Computed values

At the revPBE level, the barium titanium platinum oxide Ba$_{4}$Ti$_{2}$PtO$_{10}$ (No. 64) (remark: doubtful: it includes the strain energy of another functional's geometry) shows a formation enthalpy of -2.6 eV/atom. At the SevenNet-0+D3(BJ) (machine-learned potential) level, Li2SiGeO5 (Cc) shows an average volume per atom of 12 Å³ per atom. At the hybrid DFT (HSE06) level, a (11$\bar{2}$0)-oriented surface of In$_{3}$GaN$_{3}$As (No. 156) (5.4 Å thin film) shows a computed VBM–CBM gap of 0.6 eV. According to SevenNet-l3i5 (machine-learned potential), Sc2InGaO6 (R3) has a C$_{44}$ of 67.53 GPa, a ν$_{VRH}$ of 0.325, a v$_{L}$ (polycrystal) of 7.103 km/s, a S-wave velocity of the polycrystalline material of 3.616 km/s and a θ$_{D}$ from elastic constants of 529.8 K. At the PET-OMat-S (machine-learned potential) level, a neutral Si vacancy (site 2 of 5) in GeSi7 (C2/m) (32-atom cell, Si-rich) shows a formation energy of 3.4 eV. At the DFT (LDA) level, wurtzite ZnSe (P63mc) shows a computed smallest direct gap of 1.414 eV. In experiments on it, the band gap is 2.83 eV (wurtzite, 300 K, direct). At the PET-MAD-S 1.6+D3(BJ) (machine-learned potential) level, a (11$\bar{2}$0)-oriented surface of ordered Cd$_{0.2}$Zn$_{0.8}$Se (No. 160) (8.1 Å thin film) shows a surface energy γ of 0.5 J/m². At the PET-OMat-S (machine-learned potential) level, the neutral Te$_{\mathrm{Cd}}$ defect in PbCdSeTe (No. 160) (pure-element reservoirs, 28-atom supercell) shows a formation energy of 1.5 eV. At the PW91 level, a (100)-oriented surface of Ti$_{2}$CSi (No. 31) (8.9 Å thin film) shows a work function Φ of 3.9 eV. At the DFT (PBEsol) level, ordered Cd$_{0.5}$Hg$_{0.5}$S (No. 8) (at a (10$\bar{1}$0) biaxial strain of +0.8%) shows an a-axis lattice constant of 7.126 Å, a unit-cell edge length b of 4.183 Å and a c lattice constant of 6.805 Å. At the HSE06@PBE level, the (010) surface of Ba2LaTaO6 (C2/m) (9.2 Å film) shows an EA of 2.6 eV. According to DFT (PBE), a (010)-oriented surface of palladium nickel germanide PdNiGe$_{2}$ (No. 11) (7.0 Å thin film) has a surface energy γ of 1.2 J/m². At the DFT (PBE) level, a (11$\bar{2}$0)-oriented surface of potassium silver indium selenide KAgIn$_{2}$Se$_{2}$ (No. 164) (6.1 Å thin film) shows an average distance from each atom to its closest neighbor of 2.833 Å, a film thickness measured between the outermost atomic centers of 4.775 Å and a shortest nearest-neighbor distance of 2.635 Å. According to DFT (PBEsol), a (001)-oriented surface of lithium aluminum silicide LiAlSi (No. 129) (6.6 Å thin film) has a surface energy γ of 0.4 J/m². At the DFT (PBEsol) level, the tantalum niobium carbide Ta$_{2}$NbC$_{3}$ (No. 164) shows an average volume per atom of 11 Å³ per atom. At the r2SCAN+rVV10 level, Al substituting for Si (site 6 of 6) in TiSi6C7 (R3m) (16.7% Al) (remark: doubtful) shows a net spin magnetisation per cell of 0.305 μ_B and a largest local magnetic moment (spin contribution) of 0.149 μ_B. According to DFT (PBEsol), a (10$\bar{1}$0)-oriented surface of mercury sulfide HgS (No. 186) (10.8 Å thin film) has a surface energy γ of 0.3 J/m². According to PET-OMat-S (machine-learned potential), a (10$\bar{1}$1)-oriented surface of nickel sulfide Ni$_{3}$S$_{2}$ (No. 155) (12.2 Å thin film) has a surface energy γ of 0.7 J/m². At the DFT (PBEsol) level, the Cu$_{\mathrm{Ni}}$ defect in nickel cobalt sulfide NiCo$_{2}$S$_{4}$ (No. 141) (1 of 4 replaced) shows an a-axis lattice constant of 6.521 Å, a c lattice constant of 9.236 Å, an average of the 4 shortest interatomic distances from the doping site of 2.205 Å and a lattice volume change on a per-atom basis of 1.067 %. At the DFT (LDA) level, the neutral v$_{\mathrm{S}}$ defect (next to 2 Sn and 1 V) in tin niobium vanadium sulfide SnNbVS$_{6}$ (No. 8) (27-atom supercell) shows a near-Fermi-level density of states (DOS, window half-width ≈ 0.4 eV) of 0.495 states/eV per atom, a net spin magnetisation per cell of 0.001 μ_B and a largest local magnetic moment (spin contribution) of 0.000 μ_B. At the MACE-MPA-0 (machine-learned potential) level, CdHgZnTe3 (P3m1) shows a C$_{44}$ of 12.02 GPa, a ν$_{VRH}$ of 0.329, a v$_{L}$ (polycrystal) of 3.028 km/s, a S-wave velocity of the polycrystalline material of 1.530 km/s and a θ$_{D}$ from elastic constants of 156.9 K. At the DFT (PBEsol) level, a (110)-oriented surface of molybdenum cobalt silicide MoCoSi (No. 216) (9.8 Å thin film) (remark: doubtful: it includes the strain energy of another functional's geometry) shows a surface energy γ of 2.1 J/m². At the optB88-vdW level, a nanosheet of MoPBr (No. 186) (1L) (remark: doubtful: it includes the strain energy of another functional's geometry) shows a formation enthalpy of -0.2 eV/atom. At the r2SCAN+D3(BJ) level, a nanosheet of LuOBiS$_{2}$ (No. 129) (1L) shows an ionisation energy of 4.9 eV. At the DFT (PBE) level, GaAlS3 (P-1) shows an a-axis lattice constant of 3.644 Å, a unit-cell edge length b of 7.034 Å and a c lattice constant of 7.961 Å. According to SCAN, the Ga$_{\mathrm{Ni}}$ defect (6-fold site) in polydymite (Ni$_{3}$S$_{4}$) (with 16.7% gallium) has a near-Fermi-level density of states (DOS, window half-width ≈ 0.4 eV) of 0.526 states/eV per atom. According to HSE06@PBE, a (001)-oriented surface of sodium lutetium oxide NaLuO$_{2}$ (No. 141) (10.1 Å thin film) has a computed smallest direct gap of 4.492 eV. According to DFT (PBE), the yttrium scandium nitride YScN$_{2}$ (No. 123) has a calculated density of 5.075 g/cm³, an average distance from each atom to its closest neighbor of 2.361 Å, an average bond length from Sc to its 6 closest atoms of 2.366 Å and an average bond length from Y to its 6 closest atoms of 2.366 Å. According to PET-OMat-S (machine-learned potential), WN2 (P63/mmc) has an average volume per atom of 10 Å³ per atom. In the lab, WN2 (R-3m) shows a volume of 13.18 Å³/atom (diffraction). At the DFT (PBEsol) level, a (11$\bar{2}$0)-oriented surface of Mg$_{2}$PCl (No. 187) (9.0 Å thin film) shows an EA of 3.3 eV. According to optB86b-vdW, the I$_{\mathrm{S}}$ defect in a sheet of GeSSe (1 of 12 replaced) (remark: doubtful) has a work function Φ of 5.9 eV. At the DFT (LDA) level, HfSnS2Se2 (Pm) (remark: doubtful: it includes the strain energy of another functional's geometry) shows a formation enthalpy of -0.9 eV/atom.